Al8P7As (R3), on the lattice of Ga8P7As by DFT-PBE → calculated lowest direct bandgap 0.858 eV
CV2 (No. 164), +0.75% (0001) biaxial strain by DFT-r2SCAN → mean atomic volume 11 A^3/atom; vs measured: unstrained CV2 (Pbcn): volume 10.99 Å³/atom (diffraction)
InScO3 (No. 156), -1.2% (11-20) biaxial strain by DFT-HSE06 → calculated VBM–CBM gap 3.7 eV
In3PSb2 (P3m1) by DFT-PBEsol → mean atomic volume 31 A^3/atom
IrInAs (F-43m) by DFT (LDA) → mean atomic volume 19 A^3/atom
LuInGa2O6 (No. 146), -1.6% (0001) biaxial strain by DFT-PBEsol → electron effective mass 0.27 m0
V2O2Se (No. 109) by DFT (LDA) → calculated VBM–CBM gap 0.0 eV
Al3InAs4 (No. 215), +0.5% [110] uniaxial strain by MACE-MPA-0+D3(BJ) (machine-learned potential) → mean atomic volume 24 A^3/atom
IrAg (No. 65) by DFT-PBEsol → calculated VBM–CBM gap 0.0 eV
SnGe2O6 (No. 21) by PBE+D3 (remark: doubtful) → directionally averaged hole effective mass (harmonic mean) 3.618 m0
LiCu3V2F12 (No. 65) by PBE+U → net magnetization 0.1 Bohr magnetons per atom
SiGe (No. 44), -0.5% (001) biaxial strain by GFN1-xTB (tight binding) → mean atomic volume 24 A^3/atom
AuCo3Sn4 (No. 12) by revTPSS → density of electronic states g(E) within roughly 0.2 eV on either side of the Fermi level 0.591 states/eV per atom
TiMoN2 (P63/mmc) by DFT-PBEsol → mean atomic volume 10 A^3/atom
In4S3Te3 (No. 160) by PBE+D3(BJ) → mean atomic volume 26 A^3/atom
KAgCl2 (No. 164) by HSE06@PBE → calculated VBM–CBM gap 4.1 eV